Formula  Space group  Case  Functional  Remark  Result  lab value
monoclinic Al₆P₂As₃Sb  Cm  -  GFN1-xTB (tight binding)  without LO-TO splitting  highest Γ-point phonon frequency 413 cm⁻¹  -
tetragonal ordered Hf₀.₂Zr₀.₈O₂  I4/m  +0.5% biaxial strain in the (100) plane  SevenNet-l3i5 (machine-learned potential)  -  wavenumber of the lowest-lying optical phonon at the Brillouin zone centre (negative if imaginary) 79.23 cm⁻¹  -
antiperovskite Na₃OCl  -  -2% biaxial strain in the (001) plane  LDA  without LO-TO splitting  highest Γ-point phonon frequency 501 cm⁻¹  -
trigonal Hf₅NbC₂N₄  P3̄m1  -  r²SCAN  -  calculated energy gap 0.00 eV  -
orthorhombic CdZnSSe  Pmm2  +1.5% biaxial strain in the (100) plane  Stillinger-Weber (force field)  -  mean atomic volume 24.2 Å³ per atom  -
In3GaSe4  -  sheet, +1% biaxial strain in its plane  HSE06@PBE  -  calculated energy gap 2.20 eV  -
rhombohedral ordered Mg₀.₅Zn₀.₅O  R3̄m  -2.25% uniaxial strain along [0001]  GGA-PBEsol  -  mean atomic volume 9.4 Å³ per atom  -
rhombohedral ZnHgSeTe  R3m  -  LDA  -  mean atomic volume 27.2 Å³ per atom  -
zinc-blende cadmium oxide  -  +2% biaxial strain in the (110) plane  GGA-PBEsol  without LO-TO splitting  highest Γ-point phonon frequency 336 cm⁻¹  unstrained CdO (rocksalt, Fm-3m): highest zone-centre phonon = 262 cm⁻¹ (infrared measurements)
hexagonal ordered MnAs₀.₂₅P₀.₇₅  P6̄m2  -  MACE-MPA-0 (machine-learned potential)  doubtful: it relaxed to a cell whose proportions differ from the given one's by over 8%  stiffness matrix element C44 144.3 GPa; ν (Hill average) 0.199; isotropic aggregate VP 4.709 km s⁻¹; vt (polycrystal) 2.887 km s⁻¹; Debye temperature from elastic wave velocities 408.1 K  -
orthorhombic YSc₂N₃  Immm  +0.5% uniaxial strain along [100]  HSEsol  -  calculated energy gap 0.83 eV  -
cubic ordered GaSb₀.₂₅As₀.₇₅  P4̄3m  -  PET-MAD-S 1.6+D3(BJ) (machine-learned potential)  -  mean atomic volume 23.9 Å³ per atom  -
orthorhombic IrCu₃Al₈  C222  -  GGA-PBE  -  formation energy -0.29 eV per atom  -
rhombohedral yttrium orthoaluminate (YAlO₃)  R3̄c  -  GGA-PBE  -  CBM effective mass 1.04 m_0  -
double perovskite Sr₂VMoO₆  -  -  PBEsol+U  not the ground state; doubtful  density of states N(E) averaged over approximately EF ± 0.2 eV 0.358 states/eV per atom  -
trigonal AlNO₄  P3₂21  -  mBJ  doubtful  hole effective mass mh* harmonically averaged over directions 7.888 m_0  -
hexagonal Pb₅HgS₆  P6̄m2  -  PET-OMat-S (machine-learned potential)  without LO-TO splitting  highest Γ-point phonon frequency 242 cm⁻¹  -
hexagonal WZrS₄  P6̄m2  -  PBE+D3(BJ)  doubtful: the k-mesh, or the interpolation on it, may be too coarse  density of states N(E) averaged over approximately EF ± 0.2 eV 0.179 states/eV per atom  -
AlTaC2  P63mc  -  GGA-PBEsol  -  hole effective mass mh* harmonically averaged over directions 0.736 m_0; Voigt–Reuss–Hill shear modulus 63.48 GPa; Young's modulus (Voigt–Reuss–Hill average) 168.8 GPa; stiffness matrix element C11 302.3 GPa; stiffness matrix element C12 171.4 GPa  -
trigonal Hf₄Al₂CN  P3̄m1  -  GGA-PBEsol  -  formation energy -0.98 eV per atom  -
baddeleyite titanium dioxide  -  +1.6% biaxial strain in the (001) plane  GGA-PBE  -  energy difference ΔE with respect to the unstrained lattice 5.282 meV per atom; mean biaxial stress (tension positive) 4.909 GPa  -
rhombohedral ordered Hg₀.₅Zn₀.₅Te  R3m  -  AM05  -  calculated lowest direct band-gap energy E_dir 0.334 eV  -
monoclinic Ga₂AlBN₄  Cm  at 4.5 GPa  rVV10  -  calculated energy gap 1.80 eV  -
L12 TiCo₃  -  -1% biaxial strain in the (110) plane  MEAM (force field)  -  mean atomic volume 11.6 Å³ per atom  unstrained TiCo3 (Pm-3m): volume = 11.38 Å³/atom (diffraction)
fcc calcium  Fm3̄m  -  SCAN  -  density of states N(E) averaged over approximately EF ± 0.2 eV 1.197 states/eV per atom; Fermi velocity averaged over the Fermi surface 4.374 10⁵ m/s; intraband plasma frequency ωp (isotropic average) 4.473 eV; ρ × λ (directional average) 12.91 10⁻¹⁶ Ω m²  -
2H-YCuO₂  P6₃/mmc  at 3 GPa  GGA-PBE  -  length of lattice vector a 3.515 Å; unit-cell parameter c 11.40 Å; density 5.022 g/cm^3; average distance from each atom to its closest neighbor 1.935 Å; distance from oxygen to the closest atom in its first coordination shell 1.822 Å; d_max from O to its first coordination shell 1.822 Å  YCuO2 (P63/mmc) at ambient pressure: a = 3.522, c = 11.42 Å (powder)
BaSi  Cmcm  at 0.5 GPa  GGA-PBEsol  -  mean atomic volume 29.9 Å³ per atom  BaSi (Cmcm) at ambient pressure: volume = 30.97 Å³/atom (diffraction)
cubic Si₄Ge₃C  P4̄3m  +3% uniaxial strain along [111], other dimensions held  SCAN  -  density of states N(E) averaged over approximately EF ± 0.2 eV 0.047 states/eV per atom  -
rhombohedral CoBi₂GeO₆  R3  -1.5% biaxial strain in the (0001) plane  PET-OMat-S (machine-learned potential)  -  mean atomic volume 12.4 Å³ per atom  -
tetragonal Sr₂HfZrO₆  P4/mcc  -  MACE-MPA-0 (machine-learned potential)  -  max. Γ phonon freq. (computed cell) 778.6 cm⁻¹; energy relative to the I4/m ordering 0.417 meV per atom  -
tetragonal CaCu₂O₂  I4₁/amd  +1.6% uniaxial strain along [110], other dimensions held  GGA-PBE  doubtful  applied uniaxial stress (σ > 0 for tension) 1.408 GPa  -
LiI  P63mc  -2.25% biaxial strain in the (0001) plane, other dimensions held  PBE+D3  -  hole effective mass mh* harmonically averaged over directions 0.910 m_0  -